Simulation summary

formula; space group; case; lab value; method; remark; result
alpha-PbO2-type GeO₂; -; Oᵢ[0], 24-atom supercell; undoped GeO2 (rutile, P42/mnm): band gap 4.68 eV; PBEsol; -; "calculated largest Eg near the Fermi energy 1.631 eV; calculated HOMO-LUMO energy gap ΔEHL 1.631 eV"
ordered Sn₀.₁₂₅Si₀.₃₇₅Ge₀.₅; P4̄3m, No. 215; Siᵢ[0], 32-atom supercell; -; optB88-vdW; -; "calculated largest Eg near the Fermi energy 0.220 eV; calculated HOMO-LUMO energy gap ΔEHL 0.000 eV"
BSb; F-43m; -; -; r2SCAN; -; "calculated largest Eg near the Fermi energy 0.859 eV; calculated HOMO-LUMO energy gap ΔEHL 0.859 eV"
ScInN2; R-3m; neutral In vacancy, 28-atom cell; -; LDA; -; "calculated largest Eg near the Fermi energy 1.884 eV; calculated HOMO-LUMO energy gap ΔEHL 0.000 eV"
ordered Mg₀.₅Zn₀.₅O; Cm, No. 8; -; Mg0.5Zn0.5O (alloy, P63mc): band gap 4.5 eV (film); HSE06; -; "calculated largest Eg near the Fermi energy 3.789 eV; calculated HOMO-LUMO energy gap ΔEHL 3.789 eV"
cesium iodide (CsI₃); Pnma, No. 62; Te_I (4-fold site), 1 of 24 replaced; undoped CsI3 (Pnma): band gap 1.79 eV (single crystal); HSE06@PBE; -; "calculated largest Eg near the Fermi energy 1.215 eV; calculated HOMO-LUMO energy gap ΔEHL 0.919 eV; total spin magnetic moment of the cell 1 μB; maximum site-projected spin moment 0.154 μB"
ZnN₂H₄Se; P2₁, No. 4; Zn_Se[0], 32-atom supercell; -; optB88-vdW; -; "calculated largest Eg near the Fermi energy 1.543 eV; calculated HOMO-LUMO energy gap ΔEHL 0.000 eV"
Cd₃SeTe₂; P3m1, No. 156; Va_Cd[0] (next to 3 Se and 1 Te), 24-atom supercell; -; PBE+D3; doubtful: the moment doesn't fit the electron count, so bands are partly filled on this k-mesh; "calculated largest Eg near the Fermi energy 0.828 eV; calculated HOMO-LUMO energy gap ΔEHL 0.000 eV"
yttrium indium gallium nitride (YIn₂Ga₉N₁₂); P1, No. 1; Va_N[0] (site 12 of 12), 24-atom supercell; -; r2SCAN; -; "calculated largest Eg near the Fermi energy 0.937 eV; calculated HOMO-LUMO energy gap ΔEHL 0.000 eV"
CaC2-type BaO₂; -; Y_Ba, 1 of 8 replaced; -; HSE06@PBE; -; "calculated largest Eg near the Fermi energy 3.031 eV; calculated HOMO-LUMO energy gap ΔEHL 3.031 eV; total spin magnetic moment of the cell 1 μB; maximum site-projected spin moment 0.333 μB"
ordered In₀.₅Ga₀.₅AlO₃; R3, No. 146; Oᵢ[0], 40-atom supercell; -; mBJ; -; "calculated largest Eg near the Fermi energy 4.885 eV; calculated HOMO-LUMO energy gap ΔEHL 4.885 eV"
ordered Cd₀.₅Zn₀.₅SnO₃; R3, No. 146; -; -; r2SCAN; -; "calculated largest Eg near the Fermi energy 1.992 eV; calculated HOMO-LUMO energy gap ΔEHL 1.992 eV"
ordered SnS₁.₅Se₀.₅; Imm2, No. 44; -; -; PBE; -; "calculated largest Eg near the Fermi energy 0.775 eV; calculated HOMO-LUMO energy gap ΔEHL 0.775 eV"
ZnGeN₂; R3̄m, No. 166; Mg_Zn, 1 of 7 replaced; undoped ZnGeN2 (Pna21): band gap 3.2 eV; HSE06@PBE; -; "calculated largest Eg near the Fermi energy 2.103 eV; calculated HOMO-LUMO energy gap ΔEHL 2.103 eV"
GeSi₂N₄; Cc, No. 9; -; -; HSE06; -; "calculated largest Eg near the Fermi energy 5.031 eV; calculated HOMO-LUMO energy gap ΔEHL 5.031 eV"
rhombohedral BaTiO₃; -; Zr_Ti, +1% biaxial strain in the (0001) plane, 1/7 doping; BaTiO3 (perovskite): band gap 3.2 eV (approximate, undoped); PBE; -; "calculated largest Eg near the Fermi energy 2.375 eV; calculated HOMO-LUMO energy gap ΔEHL 2.375 eV"
ordered W₀.₅Mo₀.₅SeTe; P3m1, No. 156; Bi_Te (next to 3 W), 1 of 8 replaced; -; HSE06; -; "calculated largest Eg near the Fermi energy 0.672 eV; calculated HOMO-LUMO energy gap ΔEHL 0.000 eV"
barium bismuth tantalum oxide (Ba₂BiTaO₆); Pm, No. 6; Hᵢ[0], 30-atom supercell; Ba2BiTaO6 (R-3): band gap 3.2 eV (film, 40 nm, optical absorption); PBE; doubtful: the moment doesn't fit the electron count, so bands are partly filled on this k-mesh; "calculated largest Eg near the Fermi energy 1.879 eV; calculated HOMO-LUMO energy gap ΔEHL 0.000 eV"
ordered Mg₀.₅Zn₀.₅Te; P3m1, No. 156; Va_Zn[0], 36-atom supercell; -; PBEsol; -; "calculated largest Eg near the Fermi energy 1.315 eV; calculated HOMO-LUMO energy gap ΔEHL 0.000 eV"
copper scandium aluminum oxide (Cu₂ScAlO₄); P2/m, No. 10; Cd_Cu (4-fold site), Cd doping level: 12.5%; -; PBE; -; "calculated largest Eg near the Fermi energy 1.142 eV; calculated HOMO-LUMO energy gap ΔEHL 0.000 eV"
Na3As-type Li₃P; -; Zn_Li (9-fold site), +2% biaxial strain in the (0001) plane, 1/54 doping; -; PBE+D3(BJ); -; "calculated largest Eg near the Fermi energy 0.558 eV; calculated HOMO-LUMO energy gap ΔEHL 0.000 eV"
MoWSe4; P-6m2; As substituting for Se (next to 3 Mo), 1 in 16; Mo0.5W0.5Se2 (monolayer, P63/mmc): optical gap 1.65 eV (monolayer, 12 K, photoluminescence); r2SCAN+rVV10; -; "calculated largest Eg near the Fermi energy 0.642 eV; calculated HOMO-LUMO energy gap ΔEHL 0.000 eV"
ordered W₀.₇₅Mo₀.₂₅Se₂; Pmm2, No. 25; -; -; PBE0@PBE; -; "calculated largest Eg near the Fermi energy 2.057 eV; calculated HOMO-LUMO energy gap ΔEHL 2.057 eV"
ordered Cs₀.₇₅Rb₀.₂₅F; Pm3̄m, No. 221; -; -; HSEsol; -; "calculated largest Eg near the Fermi energy 7.103 eV; calculated HOMO-LUMO energy gap ΔEHL 7.103 eV"
2H-SiC; -; Va_C[0], 36-atom supercell; undoped SiC (2H, P63mc): band gap 3.2 eV; GFN1-xTB (tight binding); -; "calculated largest Eg near the Fermi energy 1.125 eV; calculated HOMO-LUMO energy gap ΔEHL 0.106 eV"
hexagonal LaCl3; P63/m; neutral H interstitial, 24-atom cell; undoped LaCl3 (P63/m): optical gap 6.53 eV (10 K, luminescence excitation spectrum); PBEsol; doubtful: the moment doesn't fit the electron count, so bands are partly filled on this k-mesh; "calculated largest Eg near the Fermi energy 4.250 eV; calculated HOMO-LUMO energy gap ΔEHL 0.000 eV"
ordered W₀.₂₅Mo₀.₇₅S₀.₂₅Se₁.₇₅; P3m1, No. 156; -; -; rev-vdW-DF2; -; "calculated largest Eg near the Fermi energy 0.692 eV; calculated HOMO-LUMO energy gap ΔEHL 0.692 eV"
AlGaMgO4; R3m; neutral O vacancy (next to 1 Ga and 3 Mg), 28-atom cell; -; PBE0@PBE; -; "calculated largest Eg near the Fermi energy 4.780 eV; calculated HOMO-LUMO energy gap ΔEHL 4.780 eV"
SnGeSSe; Pm; neutral S-on-Se antisite (next to 2 Ge and 1 Sn), 32-atom cell; -; r2SCAN; -; "calculated largest Eg near the Fermi energy 0.878 eV; calculated HOMO-LUMO energy gap ΔEHL 0.878 eV"
α-Si₃N₄; P31c, No. 159; C_N (site 4 of 4), 1 of 16 replaced; undoped Si3N4 (P31c): optical gap 5.6 eV (powder, diffuse reflectance edge); LAK; -; "calculated largest Eg near the Fermi energy 3.293 eV; calculated HOMO-LUMO energy gap ΔEHL 2.076 eV"
MoWS4; P-6m2; Cr substituting for Mo, 1 in 4; undoped MoWS4 (alloy, P63/mmc): band gap 1.4 eV (photoluminescence at ambient conditions); LDA; doubtful; "calculated largest Eg near the Fermi energy 0.561 eV; calculated HOMO-LUMO energy gap ΔEHL 0.561 eV"
cadmium manganese telluride (Cd₃Mn₂Te₅); Cm, No. 8; -; -; PBE0; -; "calculated largest Eg near the Fermi energy 2.075 eV; calculated HOMO-LUMO energy gap ΔEHL 2.075 eV; maximum site-projected spin moment 4.533 μB"